DFT (r2SCAN) gives monoclinic LaMnNi2 (P2/c) a ρ of 6.98 g/cm³, an energy above the lowest-energy combination of other phases of 44 meV per atom, a crystal binding energy relative to isolated atoms of 4.35 eV per atom and a density of states at the Fermi level of 0.56 per eV per atom.
DFT (r2SCAN) predicts that triclinic CuW2O6 (P1) has a volume of 14 A^3/atom.
G₀W₀@r²SCAN gives NaScGeS4 (Pnma) a calculated direct–fundamental quasiparticle gap difference (G₀W₀, electron–hole interaction neglected) of 0.07 eV.
DFT (r2SCAN) predicts that the cubic Mn2HfAl (110) surface (Fm-3m) has a vacuum work function of 4.1 eV.
r²SCAN+rVV10 gives orthorhombic CuSc2Te2F4 (Pmm2) a volume of 20 A^3/atom.
DFT (r2SCAN) gives monoclinic CdGa2O2 (P21/c) a ρ of 5.96 g/cm³, an energy above the lowest-energy combination of other phases of 97 meV per atom, a crystal binding energy relative to isolated atoms of 3.80 eV per atom and a density of states at the Fermi level of 0.07 per eV per atom.
DFT (r2SCAN) predicts that the (110) surface of Ni3Cu (Pm-3m) has a vacuum work function of 4.5 eV.
DFT-PBEsol gives cubic RaTiF6 (F-43m) a formation energy of -3.6 eV per atom.
DFT (r2SCAN) gives orthorhombic MnScN2 (Pmc21) a formation energy of -1.4 eV per atom.
r²SCAN+rVV10 gives monoclinic IrAsS3 (P21/c) a formation energy of -0.2 eV per atom.
DFT-PBEsol predicts that the (10-11) surface of La2Rh3Ge (R-3m) has a vacuum work function of 2.9 eV.
diffusion Monte Carlo on cohesion (with LDA's fixed nodes) predicts that monoclinic Al(AsF6)F2 (C2/m) has a DMC cohesive energy of 4.20 eV per atom.
DFT (r2SCAN) predicts that cubic MgCu23Al8 (Fm-3m) has a bulk elastic modulus of 144 GPa.
r²SCAN+rVV10 predicts that triclinic ScSbSe2 (P-1) has a ρ of 5.04 g/cm³, an energy above the lowest-energy combination of other phases of 45 meV per atom, a crystal binding energy relative to isolated atoms of 4.35 eV per atom and a density of states at the Fermi level of 0.04 per eV per atom.
DFT (r2SCAN) gives triclinic Cr4O7 (P-1) a G of 115 GPa and a Young's modulus of elasticity of 295 GPa.
BEEF-vdW against the same mixture relaxed again predicts that rhombohedral BaCa4Te5 (R-3m) (compare: mixture) has a formation energy from competing phases (BEEF-vdW) of 17 meV per atom.
vdW-DF-cx predicts that GeReTeS2 (P21/c) has a calculated band gap of 0.5 eV.
hybrid DFT (HSE06) predicts that tetragonal Ba2ScSi2O7Br (P4bm) has a calculated band gap of 5.9 eV.
r²SCAN+rVV10 predicts that monoclinic CuSn2O3 (P21/c) has a volume of 14 A^3/atom.
r²SCAN+U gives orthorhombic LaCuO3 (Pnma) a max. AM spin splitting of 0.17 eV, an average altermagnetic spin splitting of 0.023 eV and an energy gain of the most stable altermagnetic configuration over the lowest non-altermagnetic one of 130.9 meV per magnetic atom.
DFT (r2SCAN) gives monoclinic V2O (C2/m) a maximum atomic magnetic moment μ_max of 1.30 μB, a saturation magnetic polarisation J_s of 0.00 T and an energy of the lowest non-ferromagnetic order relative to the ferromagnetic state of -113 meV per magnetic atom.
DFT (r2SCAN) gives cubic ScFeGa3 (Pm-3m) (remark: the magnetic order is undecided) a maximum atomic magnetic moment μ_max of 2.37 μB, a saturation magnetic polarisation J_s of 0.09 T, an absolute value of the spin polarization at E_F of 2 % and an energy of the lowest non-ferromagnetic order relative to the ferromagnetic state of -167 meV per magnetic atom.
DFT (r2SCAN) gives orthorhombic Zr3MoN6 (Cmc21) a net spin moment of 0.0 μB/atom.
DFT (r2SCAN) gives orthorhombic Mn3FeSi6 (Pcc2) a formation energy of -0.1 eV per atom.
DFT (r2SCAN) predicts that tetragonal Li2MnGe (I4/mmm) has a G of 28 GPa and a Young's modulus of elasticity of 70 GPa.
r²SCAN+rVV10 gives trigonal YNi4PSe4 (P3) (remark: the magnetic order is undecided) a maximum atomic magnetic moment μ_max of 0.97 μB, a saturation magnetic polarisation J_s of 0.02 T and an absolute value of the spin polarization at E_F of 19 %.
r²SCAN+U predicts that monoclinic LiCo11O12 (C2/m) has a ρ of 6.17 g/cm³ and an energy above the lowest-energy combination of other phases of 39 meV per atom.
r²SCAN+rVV10 gives Ag3SbO3 (R3c) a formation energy of -0.7 eV per atom.
r²SCAN+U predicts that monoclinic BaLa2MnO6 (P21) has a ρ of 6.32 g/cm³ and an energy above the lowest-energy combination of other phases of 23 meV per atom.
DFT (r2SCAN) gives monoclinic CoPd5Te4 (C2) a formation energy of -0.3 eV per atom.
r²SCAN+U predicts that rutile hafnium oxide has a volume of 13 A^3/atom. Experimentally, HfO2 (P21/c) has a volume of 11.53 Å³/atom (diffraction).
DFT (r2SCAN) gives orthorhombic Ti3NiN (Cmcm) a ρ of 5.67 g/cm³, a crystal binding energy relative to isolated atoms of 5.76 eV per atom and a density of states at the Fermi level of 0.566 per eV per atom.